DFT results

w-indium(III) nitride, +5.4% shear, axes [1-100] and [11-20] by vdW-DF2 => computed band gap Eg 0.0 eV [experiment: unstrained InN (P63mc): band gap 0.7 eV (photoluminescence)]
NbW [P4/nmm, No. 129] by PET-OMAD-S (machine-learned potential) => modulus of rigidity (Hill average) 71.53 GPa, isotropic Young's modulus in the Voigt–Reuss–Hill (VRH) scheme 192.8 GPa, elastic modulus C11 323.3 GPa, elastic modulus C12 162.9 GPa, elastic modulus C13 154.4 GPa, elastic modulus C33 306.8 GPa
L10 NiPd [P4/mmm] by EAM (force field) => cell volume per atom 13 A^3/atom
In3Na3S5Se [P31m, No. 157], P = 2 GPa by PBEsol (remark: without LO-TO splitting) => maximum zone-center phonon frequency (no LO-TO splitting) 284 1/cm